First-principles data

Experimentally, URu2Si2 (I4/mmm) has a highest zone-centre phonon of 434 cm⁻¹ (body-centred tetragonal, single crystal, 300 K, Raman scattering). MS2 predicts that tetragonal URu2Si2 (space group I4/mmm, #139) (remark: without LO-TO splitting) has an ω_max(Γ) of 463 1/cm.